Simulation summary

When O3-NaScO$_{2}$ (biaxially strained by +2% in the (0001) plane) is calculated with PET-OMat-S (machine-learned potential), the E$_{strained}$ − E$_{unstrained}$ is 8.950 meV per atom and the mean in-plane normal stress in the tension-positive convention is 5.772 GPa.

We ran GGA-PBEsol on BeZn$_{2}$S$_{3}$ (beryllium zinc sulfide) (space group P3m1) (biaxially strained by +3% in the (10$\bar{1}$0) plane) and found that its effective mass of electrons is 0.21 m0.

We ran DFT-LDA on ScGaAlN$_{3}$ (scandium gallium aluminum nitride) (space group P3m1) (lattice parameters set to ScInAlN$_{3}$ values) and found that its incompressibility is 163 GPa.

When zinc-blende ZnS (space group F-43m) (at 7.5 GPa) is calculated with rSCAN, the effective mass of electrons is 0.21 m0. In the lab, ZnS (zincblende, F-43m) at ambient pressure shows an electron mass of 0.3 m_e (298 K).

When ordered In$_{0.5}$Al$_{0.5}$P (space group P3m1) (biaxially strained by -3% in the (0001) plane) is calculated with B3LYP, the theoretical minimum direct energy gap is 2.743 eV. In the lab, In0.5Al0.5P (alloy, F-43m) shows a smallest direct gap of 2.69 eV (film, 5 K).

When rock-salt CaO (space group Fm-3m) (at 16 GPa) is calculated with PET-OMAD-S (machine-learned potential), the incompressibility is 174 GPa. In the lab, CaO (lime, Fm-3m) at ambient pressure shows a bulk modulus of 114.7 GPa (single crystal, 298 K, adiabatic).

When InAlPAs (space group P3m1) is calculated with HSE06@PBE, the theoretical minimum direct energy gap is 1.974 eV.

When intermetallic RuIr (space group P$\bar{6}$m2) is calculated with r²SCAN, the N(E) within ~0.2 eV of E$_{F}$ is 0.903 states/eV per atom and the average Fermi velocity is 5.392 10⁵ m/s.